Calculated properties

BaLi2I4 (space group I422, #97) by HSE => calculated E_gap 4.7 eV
alumotantite (aluminum tantalate) by HSE => calculated E_gap 5.0 eV
SnLi4TeSe3 (space group Aea2, #41) by HSEsol => calculated E_gap 2.2 eV
Ni3MgP2 (space group Amm2, #38) by r²SCAN => calculated E_gap 0.0 eV
GeSeS3 (space group R-3m, #166) by r²SCAN+rVV10 => calculated E_gap 0.0 eV
AgTeO3 (space group R3, #146) by r²SCANh => calculated E_gap 2.4 eV
Be3WN4 (space group I-42m) by r²SCAN => calculated E_gap 3.6 eV
Tc3WC2 (space group P-6m2, #187) by r²SCAN => calculated E_gap 0.0 eV
chalcopyrite BeSiAs2 by HSE => calculated E_gap 1.6 eV
CaLi4TeI4 (space group C2/m, #12) by HSE => calculated E_gap 4.2 eV
NiTeO4 (space group P2_1/c, #14) by HSE => calculated E_gap 2.8 eV
AgNbS2 (space group P63/mmc), no spin by r²SCAN+rVV10 => calculated E_gap 0.0 eV
bismuth vanadate (space group P2_1/m, #11) by G0W0 with spin-orbit coupling => calculated E_gap 3.6 eV
chalcopyrite ZnGeAs2 (space group I-42d) by HSEsol => calculated E_gap 1.1 eV [experiment: band gap 1.15 eV]
ZrNi3O5 (space group Pmma, #51) by r²SCAN+U => calculated E_gap 2.6 eV
Al3InO6 (space group C2/c, #15) by HSE => calculated E_gap 4.9 eV
GeS2 (space group P-3m1) by r²SCAN => calculated E_gap 1.0 eV [experiment: GeS2 (amorphous, glass): optical gap 3.2 eV (approximate)]
CdHg2O2 (space group R-3m, #166) by HSE => calculated E_gap 1.4 eV
SrMn3HfN5 (space group Cmcm) by HSE => calculated E_gap 0.5 eV
Ta2MgN4 (space group P2_12_12_1, #19) by r²SCAN => calculated E_gap 1.5 eV
CrLiK2H6 (space group P-3m1, #164) by HSE => calculated E_gap 4.8 eV
Mn8Ti3Sc (space group Cm, #8) by r²SCAN => calculated E_gap 0.0 eV
NiZn3S5 (space group P2_1, #4) by r²SCAN+rVV10 => calculated E_gap 0.0 eV
CuYTeS (space group P2_1/c, #14) by HSE => calculated E_gap 1.1 eV